Relaxed structures from a DFT study of Pb on Be's site in BeO (P63mc)

They can include metastable forms and reference structures, such as a clean host or a free molecule. Learned potentials proposed many of the starting structures, and made any amorphous part.

A periodic cell (Be51O52Pb), relaxed in HSE06:
104
Lattice="6.7271 6.991 0 -2.6908 9.3213 0 4.0363 2.3303 8.741" pbc="T T T"
Pb 0.017 1.551 0.057
O 1.332 3.877 1.643
O 4.025 3.867 1.647
O 0 6.211 1.638
O 2.697 6.217 1.643
O 5.367 6.227 1.644
O 1.341 8.545 1.637
O 4.047 8.539 1.639
O -1.343 8.56 1.637
O -0.009 10.858 1.645
O 2.71 10.877 1.647
O 5.399 10.878 1.64
O 4.026 13.221 1.646
Be 2.681 3.096 2.182
Be 1.347 5.444 2.17
Be 4.027 5.424 2.182
Be 0.003 7.763 2.175
Be 2.685 7.771 2.173
Be 1.358 10.093 2.17
Be 4.054 10.095 2.175
Be 2.688 12.43 2.182
Be 5.38 12.44 2.174
Be 4.032 14.775 2.17
Be 5.328 7.742 2.333
O 6.723 8.545 2.262
Be -1.3 10.065 2.334
Be 6.724 10.156 2.334
O 2.686 3.099 3.839
O 4.028 5.417 3.834
O 1.348 5.451 3.806
O 0.003 7.755 3.821
O 2.678 7.778 3.814
O 1.361 10.09 3.804
O 4.052 10.092 3.821
O 2.688 12.428 3.831
O 5.379 12.441 3.813
O 4.04 14.772 3.81
O 5.298 7.726 3.935
O 8.147 7.713 3.934
O 6.72 10.193 3.936
Be 2.679 6.229 4.332
Be 6.727 8.548 4.298
Be 2.699 10.855 4.331
Be 4.047 13.221 4.33
Be 1.348 3.921 4.379
Be 4.031 3.874 4.377
Be 5.38 6.193 4.377
Be 1.338 8.542 4.353
Be 4.005 8.545 4.4
Be 0.031 10.855 4.377
Be 5.362 10.906 4.399
Be 6.73 13.205 4.354
Be 5.396 15.504 4.398
O 2.663 6.247 5.956
O 5.421 6.217 5.987
O 1.333 8.548 6.002
O 4.025 8.543 6.032
O 6.734 8.554 6.002
O 2.689 10.83 5.955
O 5.358 10.887 6.032
O 8.054 10.91 5.989
O 4.075 13.218 5.953
O 6.736 13.209 6.003
O 5.384 15.509 6.03
O 6.736 17.833 5.986
O 4.039 3.882 6.072
Be 2.792 12.368 6.45
Be 4.034 5.548 6.463
Be 8.059 7.748 6.532
Be 2.673 7.789 6.546
Be 5.399 7.782 6.533
Be 9.329 10.046 6.474
Be 1.343 10.097 6.529
Be 6.712 10.101 6.533
Be 5.404 12.435 6.546
Be 8.081 12.443 6.529
Be 4.04 14.742 6.536
Be 4.034 10.086 6.554
Be 6.73 14.754 6.551
O 4.03 5.896 8.015
O 9.026 9.872 8.026
O 3.099 12.191 8
O 6.7 5.396 8.195
O 8.021 7.672 8.196
O 5.432 7.828 8.194
O 2.631 7.859 8.199
O 4.067 10.021 8.202
O 6.651 10.109 8.193
O 5.494 12.436 8.202
O 8.119 12.43 8.19
O 6.729 14.759 8.205
O 8.057 17.128 8.192
Be 5.411 6.319 8.708
Be 4.05 8.527 8.727
Be 9.318 8.464 8.71
Be 6.735 8.563 8.725
Be 2.769 10.794 8.707
Be 5.365 10.87 8.726
Be 7.966 10.852 8.708
Be 4.155 13.157 8.711
Be 6.783 13.212 8.738
Be 9.396 13.331 8.712
Be 5.358 15.488 8.735
Be 8.042 15.579 8.738

A periodic cell (Be51O52Pb, charge -1, net moment 1 μB), relaxed in HSE06 with forces of up to 0.17 eV/Å left:
104
Lattice="6.7271 6.991 0 -2.6908 9.3213 0 4.0363 2.3303 8.741" pbc="T T T"
Pb -0.073 1.596 0.158
O 1.328 3.875 1.649
O 0.001 6.207 1.649
O 5.364 6.236 1.648
O 1.333 8.543 1.645
O 4.023 3.872 1.653
O 2.695 6.216 1.652
O -1.337 8.543 1.651
O 4.007 8.537 1.68
O 0.006 10.862 1.659
O 2.709 10.881 1.654
O 5.381 10.911 1.683
O 4.018 13.227 1.651
Be 2.679 3.092 2.183
Be 1.345 5.44 2.172
Be 4.027 5.428 2.184
Be -0.001 7.76 2.178
Be 2.669 7.771 2.186
Be 1.358 10.092 2.17
Be 4.049 10.098 2.189
Be 2.685 12.431 2.183
Be 5.371 12.453 2.185
Be 4.032 14.783 2.167
Be -1.308 10.069 2.298
Be 5.298 7.753 2.35
O 6.706 8.557 2.379
Be 6.704 10.178 2.35
O 2.683 3.097 3.842
O 4.025 5.412 3.836
O 1.35 5.455 3.811
O 0.005 7.749 3.829
O 2.666 7.775 3.831
O 1.367 10.083 3.805
O 4.053 10.093 3.837
O 2.686 12.429 3.83
O 5.373 12.453 3.825
O 4.037 14.778 3.806
O 8.167 7.699 3.927
O 5.266 7.714 3.953
O 6.718 10.227 3.954
Be 6.728 8.549 4.23
Be 2.679 6.227 4.343
Be 2.698 10.853 4.334
Be 4.043 13.229 4.332
Be 1.351 3.927 4.39
Be 4.028 3.872 4.384
Be 5.377 6.19 4.38
Be 1.335 8.538 4.364
Be 3.993 8.545 4.419
Be 0.035 10.846 4.371
Be 5.358 10.917 4.417
Be 6.727 13.205 4.362
Be 5.4 15.504 4.397
O 2.682 10.819 5.943
O 4.076 13.23 5.94
O 2.667 6.24 5.96
O 5.433 6.217 5.979
O 1.336 8.536 6.011
O 4.024 8.543 6.049
O 6.739 8.558 5.999
O 5.354 10.891 6.048
O 8.061 10.912 5.994
O 6.727 13.208 6.003
O 5.389 15.511 6.029
O 6.744 17.822 5.972
O 4.038 3.881 6.061
Be 2.619 3.048 6.476
Be 4.049 5.534 6.47
Be 5.408 7.785 6.537
Be 8.06 7.754 6.532
Be 1.346 10.089 6.531
Be 6.721 10.102 6.546
Be 2.783 12.371 6.454
Be 8.074 12.446 6.536
Be 4.043 14.743 6.537
Be 2.679 7.774 6.57
Be 4.026 10.095 6.577
Be 5.386 12.438 6.566
Be 6.729 14.752 6.558
O 3.134 12.168 7.936
O 4.082 5.921 7.985
O 9.024 9.811 7.991
O 6.715 5.4 8.191
O 8.021 7.66 8.202
O 2.637 7.833 8.216
O 5.449 7.841 8.202
O 4.063 10.015 8.219
O 6.668 10.123 8.205
O 5.483 12.445 8.216
O 8.077 12.459 8.171
O 6.727 14.763 8.209
O 8.06 17.102 8.186
Be 5.427 6.313 8.696
Be 4.048 8.52 8.732
Be 9.335 8.451 8.698
Be 6.748 8.577 8.728
Be 2.751 10.84 8.7
Be 5.368 10.874 8.727
Be 8.038 10.871 8.715
Be 4.099 13.148 8.704
Be 6.769 13.217 8.738
Be 9.419 13.254 8.723
Be 5.358 15.483 8.736
Be 8.054 15.566 8.74

A periodic cell (Be51O52Pb, charge -2), relaxed in HSE06 with forces of up to 0.18 eV/Å left:
104
Lattice="6.7271 6.991 0 -2.6908 9.3213 0 4.0363 2.3303 8.741" pbc="T T T"
Be 4.175 8.61 0.009
Be 5.389 10.787 0.004
Pb -0.109 1.634 0.21
O 5.363 6.245 1.645
O -1.335 8.531 1.649
O 1.326 8.541 1.649
O 1.324 3.876 1.653
O 4.021 3.875 1.65
O 0.002 6.202 1.657
O 2.693 6.217 1.658
O 3.97 8.544 1.732
O 0.029 10.867 1.675
O 2.709 10.887 1.658
O 5.367 10.936 1.725
O 4.011 13.233 1.652
Be 2.677 3.091 2.182
Be 1.345 5.439 2.173
Be 4.027 5.433 2.177
Be -0.004 7.759 2.173
Be 2.655 7.773 2.193
Be -1.329 10.09 2.231
Be 1.361 10.091 2.166
Be 4.046 10.102 2.204
Be 2.682 12.432 2.179
Be 5.364 12.464 2.189
Be 4.03 14.79 2.157
Be 5.276 7.776 2.347
O 6.681 8.579 2.432
Be 6.684 10.197 2.364
O 2.68 3.099 3.84
O 4.024 5.413 3.832
O 1.348 5.458 3.814
O 0.004 7.75 3.828
O 2.657 7.771 3.845
O 1.369 10.074 3.801
O 2.685 12.428 3.826
O 5.368 12.462 3.832
O 4.033 14.784 3.797
O 8.166 7.696 3.905
O 4.053 10.096 3.852
O 5.249 7.711 3.957
O 6.716 10.247 3.968
Be 6.727 8.55 4.196
Be 2.676 6.227 4.347
Be 2.694 10.845 4.33
Be 4.041 13.238 4.327
Be 1.35 3.931 4.398
Be 4.027 3.87 4.379
Be 5.376 6.194 4.375
Be 1.332 8.533 4.371
Be 3.987 8.544 4.433
Be 0.03 10.836 4.352
Be 5.356 10.924 4.434
Be 6.72 13.208 4.364
Be 5.399 15.513 4.385
O 2.671 10.8 5.923
O 4.074 13.242 5.923
O 6.747 17.808 5.947
O 4.043 3.879 6.041
O 2.671 6.236 5.957
O 5.439 6.219 5.966
O 1.334 8.523 6.015
O 6.744 8.562 6.003
O 8.07 10.916 5.995
O 6.714 13.21 5.997
O 5.388 15.514 6.019
O 4.024 8.541 6.06
O 5.354 10.893 6.061
Be 2.781 12.361 6.435
Be 2.634 3.037 6.468
Be 4.059 5.528 6.467
Be 5.416 7.789 6.544
Be 8.062 7.759 6.53
Be 1.344 10.079 6.526
Be 8.064 12.452 6.533
Be 4.044 14.745 6.531
Be 2.684 7.761 6.594
Be 4.022 10.104 6.598
Be 6.736 10.106 6.575
Be 5.366 12.438 6.588
Be 6.722 14.749 6.56
O 3.189 12.103 7.861
O 4.113 5.944 7.958
O 9.052 9.762 7.953
O 8.026 12.499 8.139
O 6.722 5.4 8.18
O 8.023 7.655 8.203
O 2.644 7.809 8.227
O 5.465 7.843 8.21
O 4.072 9.992 8.234
O 6.698 10.133 8.214
O 5.467 12.453 8.23
O 6.721 14.771 8.209
O 8.069 17.082 8.179
Be 5.439 6.306 8.685
Be 9.351 8.442 8.683
Be 4.046 8.5 8.734
Be 6.76 8.599 8.725
Be 2.75 10.852 8.688
Be 5.389 10.872 8.724
Be 4.02 13.138 8.704
Be 6.747 13.223 8.734
Be 5.355 15.482 8.73
Be 8.069 15.548 8.734

A periodic cell (Be51O52Pb, charge -3, net moment 1 μB), relaxed in HSE06 with forces of up to 0.24 eV/Å left:
104
Lattice="6.7271 6.991 0 -2.6908 9.3213 0 4.0363 2.3303 8.741" pbc="T T T"
Be -1.441 8.683 0.001
Be 5.472 10.637 0.04
Be 2.743 10.887 0.003
Pb -0.054 1.526 0.276
O 1.349 3.903 1.68
O 4.021 3.859 1.659
O 0.004 6.198 1.665
O 2.695 6.225 1.67
O 5.337 6.189 1.705
O -1.318 8.492 1.721
O 1.33 8.54 1.665
O 3.985 8.543 1.71
O 0.027 10.857 1.684
O 2.713 10.879 1.668
O 5.355 10.926 1.734
O 4.012 13.226 1.663
Be 2.672 3.087 2.183
Be 1.346 5.444 2.174
Be 4.015 5.412 2.191
Be 0.005 7.74 2.191
Be 2.666 7.777 2.195
Be 1.361 10.088 2.173
Be 4.05 10.096 2.212
Be 2.687 12.429 2.181
Be 5.368 12.453 2.182
Be 4.03 14.775 2.183
Be 5.295 7.74 2.328
Be -1.311 10.044 2.279
Be 6.698 10.162 2.297
O 6.709 8.543 2.474
O 2.68 3.094 3.843
O 4.012 5.405 3.844
O 1.344 5.463 3.814
O 2.663 7.776 3.842
O 1.375 10.077 3.811
O 2.686 12.427 3.83
O 5.372 12.461 3.834
O 4.038 14.779 3.818
O 0.015 7.741 3.853
O 8.189 7.685 3.938
O 4.049 10.092 3.859
O 5.24 7.708 3.958
O 6.71 10.247 3.951
Be 6.726 8.553 4.188
Be 2.667 6.23 4.347
Be 2.698 10.846 4.343
Be 4.049 13.237 4.329
Be 1.336 3.933 4.38
Be 4.022 3.869 4.381
Be 5.375 6.194 4.375
Be 1.34 8.531 4.384
Be 3.991 8.541 4.445
Be 0.038 10.838 4.371
Be 5.361 10.92 4.429
Be 6.723 13.203 4.379
Be 5.409 15.507 4.409
O 2.647 6.237 5.938
O 2.674 10.814 5.933
O 4.086 13.254 5.914
O 4.04 3.881 6.028
O 5.457 6.219 5.952
O 1.34 8.527 6.017
O 6.742 8.564 6.018
O 8.05 10.93 5.967
O 6.718 13.21 6.016
O 5.403 15.522 6.039
O 6.758 17.821 5.959
O 4.026 8.544 6.068
O 5.349 10.898 6.061
Be 4.053 5.538 6.449
Be 2.782 12.386 6.425
Be 2.618 3.063 6.458
Be 1.348 10.081 6.538
Be 8.072 12.447 6.538
Be 4.052 14.757 6.534
Be 2.697 7.75 6.628
Be 5.406 7.777 6.573
Be 8.073 7.78 6.562
Be 4.012 10.111 6.631
Be 6.727 10.105 6.575
Be 5.363 12.44 6.599
Be 6.734 14.754 6.573
O 3.232 12.164 7.836
O 4.078 6.02 7.868
O 8.946 9.819 7.904
O 6.747 5.425 8.175
O 8.044 7.679 8.225
O 2.636 7.848 8.234
O 5.465 7.841 8.23
O 4.052 10.025 8.247
O 6.654 10.136 8.228
O 5.493 12.461 8.242
O 8.061 12.454 8.161
O 6.731 14.76 8.218
O 8.046 17.069 8.165
Be 5.383 6.249 8.685
Be 4.026 8.523 8.73
Be 6.756 8.584 8.734
Be 9.411 8.551 8.709
Be 5.344 10.875 8.735
Be 8.104 10.889 8.714
Be 4.047 13.178 8.695
Be 5.37 15.505 8.733
Be 8.074 15.556 8.735

A periodic cell (Be51O52Pb, charge -4), relaxed in HSE06 with forces of up to 0.30 eV/Å left:
104
Lattice="6.7271 6.991 0 -2.6908 9.3213 0 4.0363 2.3303 8.741" pbc="T T T"
Be 5.518 6.382 0.004
Be 5.459 10.652 0.014
Be -0.256 10.923 0.015
Pb -0.011 1.554 0.299
O 1.365 3.924 1.729
O 4.023 3.854 1.665
O 0.001 6.204 1.673
O 2.697 6.228 1.679
O 5.34 6.178 1.733
O -1.316 8.503 1.722
O 1.331 8.537 1.673
O 3.984 8.549 1.72
O 0.05 10.862 1.736
O 2.722 10.878 1.669
O 5.364 10.926 1.729
O 4.015 13.23 1.667
Be 2.679 3.093 2.202
Be 4.017 5.411 2.181
Be 1.351 5.455 2.174
Be 0.005 7.746 2.189
Be 2.672 7.778 2.187
Be 1.374 10.085 2.168
Be 4.058 10.095 2.207
Be 2.688 12.428 2.173
Be 5.37 12.452 2.18
Be 4.033 14.781 2.188
Be 5.318 7.747 2.288
Be -1.295 10.059 2.29
Be 6.719 10.164 2.294
O 6.728 8.547 2.484
O 4.011 5.405 3.842
O 1.337 5.475 3.815
O 2.667 7.779 3.84
O 1.385 10.068 3.81
O 2.689 12.424 3.825
O 5.373 12.459 3.833
O 4.046 14.775 3.822
O 2.684 3.097 3.855
O 0.015 7.742 3.855
O 5.248 7.713 3.949
O 8.189 7.683 3.941
O 4.056 10.093 3.857
O 6.706 10.245 3.95
Be 6.723 8.552 4.205
Be 2.664 6.234 4.334
Be 2.703 10.839 4.335
Be 4.051 13.235 4.33
Be 1.33 3.942 4.37
Be 4.025 3.871 4.376
Be 5.378 6.2 4.366
Be 1.344 8.527 4.386
Be 4 8.538 4.443
Be 0.046 10.831 4.364
Be 5.364 10.918 4.438
Be 6.719 13.206 4.386
Be 5.413 15.51 4.418
O 2.632 6.239 5.915
O 5.458 6.215 5.942
O 2.676 10.801 5.915
O 8.04 10.948 5.944
O 4.08 13.25 5.91
O 6.772 17.808 5.939
O 4.042 3.88 6.013
O 1.342 8.52 6.017
O 6.744 8.563 6.025
O 6.707 13.213 6.017
O 5.407 15.523 6.037
O 4.025 8.538 6.068
O 5.345 10.894 6.064
Be 2.608 3.061 6.424
Be 4.041 5.539 6.421
Be 2.778 12.374 6.411
Be 1.349 10.075 6.531
Be 8.062 12.45 6.531
Be 4.057 14.757 6.533
Be 2.704 7.74 6.636
Be 5.406 7.764 6.601
Be 8.084 7.797 6.603
Be 4.015 10.109 6.637
Be 6.74 10.102 6.602
Be 5.345 12.433 6.638
Be 6.73 14.753 6.579
O 4.031 6.06 7.817
O 8.876 9.79 7.819
O 3.236 12.114 7.806
O 6.759 5.432 8.154
O 8.033 7.67 8.232
O 5.454 7.825 8.24
O 2.625 7.852 8.244
O 6.64 10.125 8.238
O 5.494 12.438 8.244
O 8.06 12.463 8.152
O 6.729 14.757 8.219
O 8.057 17.06 8.153
O 4.05 10.01 8.255
Be 5.332 6.093 8.712
Be 4.041 8.506 8.731
Be 6.759 8.567 8.727
Be 5.348 10.887 8.731
Be 8.188 10.893 8.712
Be 2.607 10.983 8.72
Be 6.756 13.203 8.735
Be 5.365 15.514 8.726
Be 8.061 15.56 8.734

A periodic cell (Be51O52Pb, charge +2), relaxed in DD-RSH-CAM with forces of up to 0.18 eV/Å left:
104
Lattice="6.7271 6.991 0 -2.6908 9.3213 0 4.0363 2.3303 8.741" pbc="T T T"
Be 1.424 4.006 0.012
Be 5.294 6.086 0.014
Be 0.011 6.215 -0.001
Be 2.683 6.226 0.001
Be -1.279 8.414 0.01
Be 1.336 8.533 0
Be 3.889 8.553 0.011
Be 0.155 10.862 0.013
Be 2.721 10.885 0.004
Be 5.312 11.015 0.01
Be 1.336 13.173 0.005
Be 4.012 13.227 0.004
O 1.337 3.878 1.649
O 0 6.214 1.646
O 1.342 8.544 1.646
O 4.043 8.543 1.643
O -1.347 8.554 1.642
O -0.007 10.864 1.65
O 5.395 10.878 1.643
O 4.026 3.873 1.657
O 2.692 6.216 1.652
O 5.369 6.223 1.651
O 2.704 10.875 1.651
O 4.029 13.216 1.651
O 6.725 8.543 1.928
Be 2.693 3.103 2.198
Be 4.016 5.423 2.194
Be 1.344 5.457 2.19
Be 0.013 7.757 2.194
Be 2.674 7.766 2.192
Be 1.367 10.086 2.189
Be 4.039 10.103 2.195
Be 2.691 12.427 2.186
Be 5.38 12.451 2.191
Be 4.033 14.757 2.192
Be 5.296 7.725 2.299
Be -1.268 10.046 2.3
Be 6.723 10.192 2.299
O 1.344 5.443 3.822
O -0.001 7.764 3.831
O 2.686 7.776 3.826
O 1.347 10.094 3.821
O 4.043 10.095 3.828
O 2.686 12.43 3.847
O 5.382 12.431 3.825
O 4.039 14.764 3.824
O 2.69 3.105 3.854
O 4.034 5.428 3.85
O 5.36 7.758 3.879
O 8.089 7.75 3.881
O 6.723 10.122 3.88
Be 4.036 3.88 4.328
Be 2.674 6.231 4.344
Be 2.693 10.855 4.341
Be 4.052 13.213 4.342
Be 1.337 3.907 4.37
Be 5.394 6.208 4.369
Be 1.338 8.543 4.364
Be 4.02 8.548 4.387
Be 6.727 8.547 4.396
Be 0.013 10.856 4.37
Be 5.366 10.889 4.386
Be 6.727 13.208 4.363
Be 5.388 15.515 4.389
O 2.675 6.239 5.987
O 5.403 6.224 6
O 4.034 8.54 6.025
O 9.411 8.522 6.001
O 1.335 8.552 6.015
O 6.733 8.552 6.027
O 2.692 10.848 5.986
O 5.368 10.882 6.025
O 8.053 10.891 6
O 4.061 13.209 5.987
O 6.737 13.208 6.015
O 5.378 15.519 6.027
O 4.035 3.884 6.133
Be 2.594 3.053 6.432
Be 4.034 5.55 6.425
Be 2.788 12.37 6.418
Be 8.056 7.738 6.545
Be 2.673 7.798 6.54
Be 5.392 7.788 6.543
Be 1.34 10.09 6.532
Be 4.043 10.079 6.542
Be 6.701 10.104 6.543
Be 5.412 12.43 6.54
Be 8.071 12.443 6.531
Be 4.044 14.751 6.536
Be 6.728 14.757 6.551
O 4.036 5.763 8.11
O 9.135 9.936 8.115
O 2.973 12.263 8.107
O 6.699 5.401 8.212
O 8.031 7.705 8.208
O 2.656 7.833 8.203
O 5.406 7.808 8.203
O 4.058 10.056 8.2
O 6.678 10.1 8.201
O 5.456 12.424 8.205
O 8.114 12.423 8.207
O 6.727 14.759 8.212
O 8.058 17.129 8.209
Pb 4.042 3.884 8.679

A periodic cell (Be51O52Pb, charge +1, net moment 1 μB), relaxed in DD-RSH-CAM:
104
Lattice="6.7271 6.991 0 -2.6908 9.3213 0 4.0363 2.3303 8.741" pbc="T T T"
Pb 0.009 1.55 0.008
Be 2.732 10.882 0.001
Be 1.329 13.166 0.001
Be 4.01 13.236 0.001
O 1.333 3.877 1.649
O -0.002 6.214 1.645
O 1.342 8.544 1.645
O 4.045 8.54 1.645
O -1.345 8.557 1.643
O -0.008 10.86 1.65
O 5.397 10.879 1.645
O 4.027 13.218 1.65
O 4.025 3.87 1.654
O 2.693 6.216 1.65
O 5.368 6.225 1.651
O 2.706 10.876 1.65
O 6.724 8.545 2.087
Be 2.687 3.099 2.192
Be 1.344 5.45 2.182
Be 4.021 5.423 2.19
Be 0.007 7.761 2.187
Be 2.68 7.768 2.185
Be 1.361 10.09 2.181
Be 4.045 10.1 2.187
Be 2.689 12.428 2.186
Be 5.379 12.445 2.184
Be 4.032 14.765 2.183
Be 5.315 7.735 2.32
Be -1.288 10.058 2.321
Be 6.723 10.171 2.322
O 2.686 3.103 3.847
O 1.344 5.445 3.817
O 4.032 5.426 3.842
O 0 7.762 3.83
O 2.683 7.776 3.823
O 1.35 10.092 3.816
O 4.046 10.093 3.828
O 2.687 12.429 3.84
O 5.381 12.434 3.823
O 4.039 14.767 3.82
O 5.339 7.748 3.91
O 8.107 7.738 3.91
O 6.721 10.146 3.912
Be 2.676 6.229 4.342
Be 2.694 10.856 4.338
Be 4.049 13.215 4.338
Be 1.342 3.912 4.377
Be 4.033 3.879 4.361
Be 5.387 6.203 4.376
Be 1.339 8.543 4.36
Be 4.015 8.546 4.394
Be 6.726 8.547 4.388
Be 0.018 10.858 4.376
Be 5.365 10.895 4.394
Be 6.728 13.207 4.36
Be 5.389 15.512 4.394
O 2.669 6.243 5.975
O 5.41 6.222 5.996
O 4.03 8.541 6.03
O 9.416 8.517 5.996
O 1.333 8.551 6.011
O 6.733 8.553 6.028
O 2.692 10.84 5.973
O 5.364 10.883 6.03
O 8.052 10.899 5.997
O 4.068 13.212 5.972
O 6.736 13.209 6.011
O 5.38 15.515 6.03
O 4.036 3.883 6.083
Be 4.033 5.546 6.449
Be 2.786 12.37 6.438
Be 2.6 3.056 6.457
Be 8.06 7.741 6.546
Be 2.671 7.794 6.543
Be 5.393 7.784 6.545
Be 1.341 10.094 6.532
Be 4.039 10.082 6.548
Be 6.705 10.106 6.545
Be 5.408 12.433 6.543
Be 8.075 12.443 6.532
Be 4.042 14.746 6.538
Be 6.728 14.756 6.553
O 4.033 5.827 8.063
O 9.081 9.905 8.069
O 3.034 12.228 8.053
O 6.701 5.4 8.205
O 8.027 7.69 8.206
O 2.645 7.845 8.202
O 5.416 7.818 8.203
O 4.062 10.041 8.202
O 6.664 10.104 8.202
O 5.472 12.429 8.204
O 8.114 12.427 8.201
O 6.727 14.758 8.21
O 8.057 17.125 8.202
Be 5.433 6.327 8.732
Be 9.324 8.442 8.733
Be 4.047 8.539 8.737
Be 6.724 8.558 8.738
Be 2.763 10.771 8.73
Be 5.369 10.866 8.737
Be 7.947 10.866 8.731
Be 4.171 13.174 8.732
Be 9.374 13.337 8.731

A periodic cell (Be51O52Pb), relaxed in DD-RSH-CAM with forces of up to 0.14 eV/Å left:
104
Lattice="6.7271 6.991 0 -2.6908 9.3213 0 4.0363 2.3303 8.741" pbc="T T T"
Pb 0.018 1.55 0.055
O 1.332 3.879 1.645
O 4.025 3.867 1.647
O 0 6.212 1.639
O 2.696 6.217 1.644
O 5.366 6.226 1.645
O 1.341 8.545 1.639
O 4.046 8.537 1.64
O -1.342 8.559 1.638
O -0.007 10.857 1.646
O 2.71 10.877 1.646
O 5.399 10.88 1.641
O 4.026 13.221 1.645
Be 2.681 3.096 2.181
Be 1.346 5.445 2.173
Be 4.026 5.424 2.183
Be 0.004 7.763 2.177
Be 2.685 7.77 2.175
Be 1.359 10.092 2.172
Be 4.053 10.095 2.175
Be 2.688 12.43 2.181
Be 5.38 12.441 2.175
Be 4.032 14.775 2.171
Be 5.331 7.744 2.337
O 6.723 8.545 2.26
Be -1.303 10.067 2.337
Be 6.724 10.153 2.337
O 2.686 3.1 3.841
O 4.028 5.418 3.836
O 1.347 5.451 3.809
O 0.004 7.756 3.823
O 2.678 7.777 3.817
O 1.361 10.09 3.807
O 4.051 10.092 3.821
O 2.688 12.428 3.831
O 5.378 12.441 3.815
O 4.04 14.771 3.812
O 5.298 7.726 3.933
O 8.147 7.714 3.932
O 6.72 10.193 3.933
Be 2.678 6.228 4.335
Be 6.727 8.548 4.298
Be 2.699 10.855 4.332
Be 4.048 13.22 4.331
Be 1.345 3.92 4.379
Be 4.031 3.875 4.376
Be 5.38 6.196 4.378
Be 1.339 8.542 4.353
Be 4.008 8.543 4.399
Be 0.03 10.854 4.377
Be 5.364 10.905 4.397
Be 6.73 13.206 4.353
Be 5.397 15.507 4.396
O 2.663 6.247 5.958
O 5.419 6.218 5.986
O 1.333 8.548 6.003
O 4.025 8.544 6.031
O 6.733 8.553 6.004
O 2.691 10.831 5.956
O 5.359 10.887 6.03
O 8.053 10.908 5.988
O 4.076 13.217 5.954
O 6.736 13.209 6.003
O 5.384 15.509 6.028
O 6.735 17.833 5.985
O 4.038 3.882 6.075
Be 4.034 5.555 6.465
Be 8.057 7.747 6.531
Be 2.673 7.791 6.545
Be 5.398 7.783 6.533
Be 9.322 10.042 6.473
Be 1.342 10.097 6.527
Be 6.71 10.099 6.533
Be 2.798 12.365 6.452
Be 5.406 12.433 6.545
Be 8.08 12.442 6.527
Be 4.04 14.743 6.532
Be 4.036 10.086 6.553
Be 6.729 14.755 6.55
O 4.029 5.889 8.016
O 9.032 9.875 8.025
O 3.092 12.196 8.002
O 6.702 5.398 8.194
O 8.022 7.675 8.196
O 5.429 7.828 8.195
O 2.634 7.857 8.199
O 4.068 10.024 8.201
O 6.652 10.106 8.194
O 5.491 12.434 8.201
O 8.116 12.431 8.19
O 6.729 14.759 8.204
O 8.058 17.126 8.191
Be 5.407 6.322 8.705
Be 4.05 8.533 8.726
Be 9.316 8.465 8.707
Be 6.73 8.56 8.725
Be 2.774 10.795 8.704
Be 7.965 10.846 8.705
Be 5.37 10.867 8.726
Be 4.156 13.155 8.707
Be 6.778 13.21 8.736
Be 9.398 13.333 8.708
Be 5.359 15.492 8.733
Be 8.045 15.576 8.736

A periodic cell (Be51O52Pb, charge -1, net moment 1 μB), relaxed in DD-RSH-CAM with forces of up to 0.13 eV/Å left:
104
Lattice="6.7271 6.991 0 -2.6908 9.3213 0 4.0363 2.3303 8.741" pbc="T T T"
Pb -0.076 1.599 0.162
O 5.363 6.234 1.649
O 1.335 8.542 1.647
O 1.328 3.877 1.651
O 4.024 3.872 1.652
O 0.001 6.208 1.651
O 2.693 6.216 1.654
O -1.336 8.542 1.653
O 4.005 8.535 1.686
O 0.009 10.861 1.661
O 2.708 10.881 1.654
O 5.382 10.913 1.687
O 4.019 13.227 1.651
Be 2.679 3.092 2.183
Be 1.344 5.441 2.176
Be 4.025 5.428 2.184
Be 0 7.761 2.179
Be 2.669 7.77 2.189
Be 1.358 10.091 2.172
Be 4.048 10.098 2.189
Be 2.686 12.431 2.182
Be 5.372 12.453 2.186
Be 4.032 14.782 2.168
Be -1.307 10.069 2.305
Be 5.3 7.754 2.356
O 6.708 8.556 2.377
Be 6.704 10.175 2.356
O 2.683 3.098 3.843
O 4.024 5.413 3.838
O 1.349 5.455 3.815
O 0.006 7.75 3.83
O 2.666 7.773 3.834
O 1.367 10.083 3.808
O 4.051 10.094 3.839
O 2.686 12.429 3.83
O 5.373 12.454 3.827
O 4.037 14.777 3.809
O 8.168 7.699 3.927
O 5.267 7.714 3.95
O 6.718 10.227 3.952
Be 6.729 8.549 4.225
Be 2.677 6.226 4.347
Be 2.698 10.852 4.337
Be 4.044 13.229 4.334
Be 1.347 3.926 4.392
Be 4.029 3.873 4.383
Be 5.377 6.193 4.382
Be 1.337 8.537 4.363
Be 3.996 8.542 4.417
Be 0.033 10.844 4.373
Be 5.361 10.916 4.415
Be 6.727 13.207 4.362
Be 5.401 15.508 4.395
O 2.685 10.82 5.944
O 4.077 13.229 5.941
O 2.667 6.242 5.963
O 5.431 6.217 5.978
O 1.335 8.537 6.01
O 4.024 8.543 6.046
O 6.738 8.556 6.002
O 5.355 10.891 6.044
O 8.059 10.911 5.993
O 6.728 13.209 6.003
O 5.389 15.51 6.027
O 6.742 17.821 5.972
O 4.038 3.88 6.062
Be 2.612 3.043 6.477
Be 4.049 5.541 6.473
Be 5.407 7.786 6.536
Be 8.059 7.752 6.53
Be 1.345 10.09 6.527
Be 6.719 10.099 6.545
Be 2.79 12.367 6.46
Be 8.073 12.445 6.534
Be 4.043 14.743 6.532
Be 2.679 7.777 6.567
Be 4.028 10.093 6.574
Be 5.389 12.436 6.563
Be 6.728 14.753 6.556
O 3.139 12.166 7.937
O 4.079 5.916 7.987
O 9.026 9.814 7.991
O 6.717 5.403 8.189
O 8.021 7.663 8.202
O 2.639 7.836 8.213
O 5.444 7.838 8.202
O 4.066 10.016 8.216
O 6.667 10.117 8.204
O 5.485 12.443 8.213
O 8.074 12.46 8.17
O 6.727 14.764 8.208
O 8.06 17.101 8.184
Be 5.422 6.315 8.69
Be 4.048 8.526 8.732
Be 9.331 8.453 8.691
Be 6.74 8.571 8.727
Be 2.759 10.839 8.695
Be 5.374 10.871 8.727
Be 8.031 10.866 8.712
Be 4.104 13.146 8.697
Be 6.766 13.216 8.735
Be 9.416 13.262 8.719
Be 5.359 15.488 8.733
Be 8.056 15.565 8.737
